Compound & Symmetry & Case & Method & Remark & Result & experiment \\
\hline
ceria (CeO$_{2}$) & - & +2% biaxial strain parallel to (111) & DFT (PBEsol) & - & E(ε) − E(0) 7.247 meV/atom; mean in-plane normal stress in the tension-positive convention 4.535 GPa & - \\
tetragonal Sr$_{2}$TiSnO$_{6}$ (strontium titanium tin oxide) & P4/mmm, #123 & applied [001]–[100] shear of +2.25% & DFT (PBEsol) & doubtful & electron band mass 1.78 m_0 & - \\
monoclinic NiWO$_{4}$ (nickel tungsten oxide) & P2/c, #13 & - & r2SCAN meta-GGA & not the ground state & shortest bond length from O to its first coordination sphere 1.801 Å; longest center-to-vertex distance in the O coordination polyhedron 2.119 Å & - \\
monoclinic Ti$_{2}$ZrMoSi$_{4}$ (titanium zirconium molybdenum silicide) & Pm, #6 & uniaxially strained by -3% along [001], zero transverse strain & DFT (PBE) & - & electronic density of states near the Fermi level (within about 0.2 eV) 0.556 states/eV per atom; E(ε) − E(0) 10.68 meV/atom; uniaxial stress (+ tensile, − compressive) -7.394 GPa & - \\
hexagonal MoNbN$_{2}$ (molybdenum niobium nitride) & P-6m2, #187 & uniaxially strained by -0.8% along [0001] & PET-OMat-S (machine-learned potential) & - & average volume per atom 10 Å³/atom & - \\
orthorhombic Cs$_{2}$Ba$_{2}$Cl$_{5}$Br & Cmmm, #65 & - & DFT-LDA & - & calculated min. direct gap 4.318 eV & - \\
cubic Zn-Al compound ZnAl & Fd-3m, #227 & - & DFT (PBEsol) & doubtful & mean NN distance 2.745 Å & - \\
orthorhombic Ga$_{2}$Al$_{2}$P$_{3}$As & Amm2, #38 & - & GFN1-xTB (tight binding) & - & average volume per atom 22 Å³/atom & - \\
NbP & I41md & -1.5% uniaxial strain along [001] & DFT (PBE) & without LO-TO splitting & highest optical phonon frequency at Γ 387 cm^-1 & unstrained NbP (I41md): highest zone-centre phonon 391 cm⁻¹ (single crystal, Raman at room temperature) \\
monoclinic HfZrO$_{4}$ (hafnium zirconium oxide) & Pc, #7 & -0.5% biaxial strain parallel to (001) & PET-MAD-S 1.6 (machine-learned potential) & - & E(ε) − E(0) 0.823 meV/atom; mean in-plane normal stress in the tension-positive convention -2.360 GPa & - \\
PbZnSnSe4 & I-4 & -2% uniaxial strain along [001] & DFT-LDA & - & calculated min. direct gap 1.132 eV & - \\
tetragonal NbNiSi (niobium nickel silicide) & P4$_{2}$22, #93 & - & SevenNet-0 (machine-learned potential) & - & v$_{t}$ (polycrystal) 2.047 km s⁻¹; θ$_{D}$ from the mean sound velocity 277.4 K & - \\